PBE run on Ba2ZrTiO6 (space group P4/mmm) finished: calculated band gap = 1.8 eV [experimental value: Ba2ZrTiO6 (alloy, Pm-3m): band gap = 3.3 eV (diffuse reflectance)]
HSE06 run on ordered SnTiS₀.₅Se₃.₅ (space group P3m1, #156) finished: calculated band gap = 0.6 eV
vdW-DF2 run on Hf₂Zr₂VN₅ (space group R-3m, #166) finished: calculated band gap = 0.0 eV
PBEsol run on Sr₂ZnOsO₆ (space group Fm-3m, #225), on the lattice of Sr2CdOsO6 finished: calculated band gap = 0.0 eV
r2SCAN run on AlN (aluminum nitride) (space group F-43m, #216), +0.8% biaxial strain in the (110) plane finished: calculated band gap = 3.9 eV [experimental value: unstrained AlN (zincblende, F-43m): band gap = 5.34 eV]
r2SCAN+D3(BJ)-ATM run on W3ReS8 (space group Pmm2), +2.4% uniaxial strain along [001], other dimensions held finished: calculated band gap = 0.0 eV
GW (G0W0 from PBE) run on In₂GaP₃ (space group Imm2, #44) finished: calculated band gap = 1.5 eV
HSE06 run on hexagonal diamond silicon finished: calculated band gap = 1.3 eV [experimental value: band gap = 1.2 eV (4-layer polytype, optical transmission)]
PBEsol run on zinc-blende iron(II) oxide, on the lattice of ZnO finished: calculated band gap = 0.0 eV
PBE run on PtCu₂ (space group Fm-3m, #225) finished: calculated band gap = 0.0 eV
PBEsol+U run on GdPtHgCd (space group F-43m, #216) finished: calculated band gap = 0.0 eV
PBE0 run on ordered Ba₀.₅Sr₀.₅TiO₃ (space group Pm, #6), at 6 GPa finished: calculated band gap = 4.2 eV [experimental value: Ba0.5Sr0.5TiO3 (alloy, Pm-3m): optical gap = 3.05 eV (film, spin-coated at 5500 rpm on Si(100), annealed 850 C, reflectance Tauc plot)]